Bi1 Cl2 La1 O2 (P4mm) by r2SCAN meta-GGA => ΔHf -2.45 eV atom⁻¹
O6 Ra2 Sr1 Te1 (Fm-3m) by r2SCAN meta-GGA => ΔHf -2.51 eV atom⁻¹
Dy3 Np1 Rb4 S8 (R-3m) by r2SCAN+rVV10 => ΔHf -2.12 eV atom⁻¹
Cs2RbGa9 (I-4m2) by r2SCAN meta-GGA => ΔHf -0.23 eV atom⁻¹
Ge1 Ni3 Zn2 (Cmmm) by r2SCAN meta-GGA => ΔHf -0.23 eV atom⁻¹
I4 Li1 Sn1 (C2/m) by r2SCAN+rVV10 => ΔHf -0.72 eV atom⁻¹
Ba2MnTe2F2 (P-4m2) by r2SCAN+rVV10 => ΔHf -2.61 eV atom⁻¹
Ba1 Ce2 Co1 N4 (Cmcm) by r2SCAN meta-GGA => ΔHf -1.18 eV atom⁻¹
Ag1 Ba2 Np1 S5 (Cmc21) by r2SCAN+rVV10 => ΔHf -1.74 eV atom⁻¹
(NH4)2Co[B6O7(OH)6]2·4H2O (P-1) by r2SCAN+U+rVV10 => ΔHf -1.69 eV atom⁻¹
F4 Pt1 (P212121) by r2SCAN meta-GGA => ΔHf -1.39 eV atom⁻¹ [experiment: F4 Pt1 (Fdd2): formation enthalpy = -681.2 kJ/mol (at 298 K, by solution calorimetry)]
Al5 Mo1 Ru6 (Immm) by r2SCAN meta-GGA => ΔHf -0.66 eV atom⁻¹
Ga2 In2 Mg7 (C2/m) by r2SCAN meta-GGA => ΔHf -0.08 eV atom⁻¹
In1 Rh2 Sn1 Sr1 (P4/nmm) by r2SCAN meta-GGA => ΔHf -0.64 eV atom⁻¹
In4 Ir1 S1 (Imma) by r2SCAN meta-GGA => ΔHf -0.32 eV atom⁻¹
Pt1 Se2 Te1 Y4 (P2/m) by r2SCAN+rVV10 => ΔHf -1.72 eV atom⁻¹